SrLaNS (R3m) by PET-MAD-S 1.6 (machine-learned potential) → E_f -1.95 eV atom⁻¹
Na₂H₂SSe (#6) by WC (remark: doubtful: it includes the strain energy of another functional's geometry) → E_f -0.64 eV atom⁻¹
Cu₂P (#225) by r2SCAN meta-GGA → E_f -0.12 eV atom⁻¹
Ta2Pt2In (I4/mmm) by BEEF-vdW → E_f -0.41 eV atom⁻¹
NbVN2 (P-6) by rev-vdW-DF2 (remark: doubtful: it includes the strain energy of another functional's geometry) → E_f -1.30 eV atom⁻¹
rubidium orthovanadate (#215) by mBEEF → E_f -2.28 eV atom⁻¹
MgAl₂Se₄ (#121) by r²SCAN+D3(BJ) → E_f -1.14 eV atom⁻¹
YSc₃InN₅ (#44) by r2SCAN meta-GGA → E_f -1.65 eV atom⁻¹
AgTlSe₂ (#166) by HSE06 hybrid DFT → E_f -0.14 eV atom⁻¹
CdAgBi (P63mc) by SevenNet-0 (machine-learned potential) → E_f 0.03 eV atom⁻¹
Si₅GeP₈ (#9) by PET-MAD-S 1.6 (machine-learned potential) → E_f 0.00 eV atom⁻¹
CdInGaSnAs4 (I-4) by PET-MAD-S 1.6 (machine-learned potential) → E_f -0.29 eV atom⁻¹
V4Mo3 (R-3m) by MACE-MPA-0 (machine-learned potential) → E_f -0.12 eV atom⁻¹
Zr2Al3 (P4/m) by optB88-vdW → E_f -0.50 eV atom⁻¹; vs experiment: Zr2Al3 (Fdd2): formation enthalpy = -270 kJ/mol (Knudsen effusion)
Fe6Co2NiSi3 (Imm2) by SevenNet-0 (machine-learned potential) → E_f -0.38 eV atom⁻¹
Fr2CuAgTiTe4 (C222) by PET-MAD-S 1.6+D3(BJ) (machine-learned potential) → E_f -0.82 eV atom⁻¹
GdSiO (#12) by GGA-PBEsol → E_f -2.21 eV atom⁻¹
PbGe₈Si₃ (#156) by HSE06 hybrid DFT → E_f 0.13 eV atom⁻¹
MgGaAlSeS₂Te (#1) by LAK → E_f -1.04 eV atom⁻¹
MgRh₂O₆ (#162) by rev-vdW-DF2 → E_f -1.24 eV atom⁻¹
Ba2SrIn2P4 (C2/m) by PET-MAD-S 1.6 (machine-learned potential) → E_f -1.02 eV atom⁻¹
Zr₂AuZn (#47) by OFR2 → E_f -0.39 eV atom⁻¹
MoRuCu (#107) by r²SCAN-L → E_f 0.15 eV atom⁻¹
Ta3InC (Cmcm) by GGA-PBEsol → E_f -0.29 eV atom⁻¹
Ba2SeF2 (I4/mmm) by PET-MAD-S 1.6+D3(BJ) (machine-learned potential) → E_f -3.51 eV atom⁻¹
B2 WMo by HSE06 hybrid DFT (remark: doubtful: it includes the strain energy of another functional's geometry) → E_f -0.01 eV atom⁻¹
CaLaIrIn (#38) by HSE06 hybrid DFT → E_f -0.55 eV atom⁻¹
MgZrIrIn (#216) by RPA@r²SCAN → E_f -0.54 eV atom⁻¹
Hf2ZrTiS4Se4 (C2/m) by HSE06+D3(BJ) → E_f -1.62 eV atom⁻¹
CuAu-ordered Ga2AsSb (P-4m2) by PET-OMAD-S (machine-learned potential) → E_f -0.20 eV atom⁻¹
Au3PSe4 (I-42m) by optPBE-vdW → E_f 0.11 eV atom⁻¹
TiNb₂B₆ (#166) by SCAN+rVV10 → E_f -0.87 eV atom⁻¹